| formula | space group | case | method | result | measured |
|---|---|---|---|---|---|
| MnCu$_3$ | P6$_3$/mmc | - | r²SCAN | volume 12.3 Å³ per atom | - |
| In$_4$Sn(PF$_6$)$_4$Cl$_2$ | C2 | - | HSE | computed band gap 4.98 eV | - |
| Zr$_2$CuGa$_3$ | Cm | - | r²SCAN | bulk modulus 128 GPa | - |
| AlSi$_3$C$_3$N | R3m | - | r²SCAN+rVV10 | shear modulus 177 GPa; Young's modulus 420 GPa | - |
| Ba2Pb2Ti3GeO12 | R3m | - | r²SCANh, of the electrons alone, at long wavelengths | birefringence 0.054; refractive index 2.356 | - |
| Tm5As2S4 | P2/m | wavelength: 1064, thickness: 10 | r²SCAN, for the best-conducting or the mean polarisation | energy of the lowest plasmon for the best-conducting or the mean polarisation 1.24 eV | - |
| Si8BC8P | P3m1 | - | HSE06 with spin-orbit coupling where it matters, at 300 K | density-of-states mass of the holes in HSE06 1.04 mₑ | - |
| SrSe$_3$ | P$\bar{4}$2$_1$m | temperature: 300 | HSE | lattice thermal conductivity along c at 300 K by the Boltzmann equation in HSE06 0.79 W/(m K) | - |
| B$_4$CN$_2$ | P4$_2$/mmc | - | GGA-PBEsol | density 2.96 g/cm³; energy above competing phases 320 meV/atom; states at Fermi level 0.15 per eV per atom | - |
| (100) ZrTeS surface | C2/m | - | r²SCAN+rVV10 | surface energy 0.16 J/m² | - |
| ilmenite-type TiSnO3 | R-3 | - | G0W0@r²SCAN | computed excess of the least direct gap over the band gap by G0W0, before the exciton 0.45 eV | - |
| Sc$_2$FeC$_2$ | I4/mmm | - | r²SCAN | volume 13.3 Å³ per atom | - |
| LaTaO$_4$ | Pbca | - | r²SCAN | volume 13.7 Å³ per atom | volume 13.66 Å³/atom (diffraction) |
| Pt$_5$Hf$_4$SnS$_{20}$ | C2/m | gap: G0W0, wavelength: 1310, thickness: 500 | r²SCAN+rVV10 with independent particles and G0W0's gap, at long wavelengths | long-wave refractive index by independent particles 3.00; long-wave birefringence by independent particles 0.499 | - |
| CaRe$_4$Si$_2$ | Cmmm | - | r²SCAN, with independent particles | film's extinction coefficient k at 193 nm 2.41; film's refractive index n at 193 nm 1.72; thickness for an optical density of 3 at 193 nm 44 nm | - |
| Mg$_3$TiVN$_5$ | P2$_1$ | - | Meep, on r²SCAN with the gap of HSE06 | wire-grid extinction ratio at 248 nm 37.4 dB; wire-grid transmittance at 248 nm 39 % | - |
| BaLa7Y7HfO24 | P1 | - | r²SCAN | shear modulus 66 GPa; Young's modulus 172 GPa | - |
| (11$\bar{2}$1) Zr$_3$TiTa$_{16}$N$_{24}$ surface | P312 | - | r²SCAN | surface energy 2.50 J/m² | - |
| NaCa$_2$ScO$_4$ | Cmmm | - | an optimally tuned hybrid | computed band gap 6.54 eV | - |
| CdP$_2$ | P4$_3$2$_1$2 | - | r²SCAN+rVV10 | shear modulus 35 GPa; Young's modulus 90 GPa | - |
| β-LiPb | Pm$\bar{3}$m | - | r²SCAN | net magnetic moment 0.00 μB per atom | - |
| monoclinic GaRbCs2OS2 | P21/c | (001) surface | r²SCAN | surface energy 0.22 J/m² | - |
| GaRh$_3$O$_6$ | Pc | temperature: 900, bands: hse06, carriers: electrons, doping: 19 | phonons at Γ and the response to a field (r²SCAN) | static permittivity, as AMSET was given it 14.2; polar phonon's effective energy 54 meV | - |
| Mg$_2$SnN | Pbcm | - | r²SCAN | volume 17.0 Å³ per atom | - |
| LaCuO3 | R-3c | - | r²SCAN | largest atomic moment 0.71 μB; magnetisation 0.00 T; lead of parallel spins over the best other order -89.8 meV per magnetic atom | - |
| TaGeAs | C2/m | - | r²SCAN | volume 18.3 Å³ per atom | - |
| KMn4O8 | Cm | - | r²SCAN | largest atomic moment 3.11 μB; magnetisation 0.08 T; lead of parallel spins over the best other order -27 meV per magnetic atom | - |
| CsSn$_3$As$_3$ | Pnma | temperature: 900, bands: hse06, carriers: electrons, doping: 19 | r²SCAN's bands fitted to HSE06's (with spin-orbit coupling) | band gap of the bands used, in HSE06 with spin-orbit coupling 1.34 eV | - |
| Gd$_2$Hf$_4$O$_{11}$ | Cm | - | r²SCAN | density 9.64 g/cm³; energy above competing phases -14 meV/atom; cohesive energy 7.62 eV/atom | - |
| CuHgCdInTe4 | I-4 | - | r²SCAN | shear modulus 17 GPa; Young's modulus 46 GPa | - |
| GaAlO$_3$ | R32 | - | r²SCAN | net magnetic moment 0.00 μB per atom | - |
| Cs$_2$Rh$_2$AlAs$_2$Te$_2$ | P$\bar{4}$m2 | - | r²SCAN | shear modulus 23 GPa; Young's modulus 58 GPa | - |